First-principles data

Crystal  Functional  Remark  Optical index n  Optical anisotropy Δn  measured
rock-salt sodium bromide  HSE06+D3  of the electrons alone, at long wavelengths  1.67  0.000  refractive index = 1.6412 (at 589.3 nm)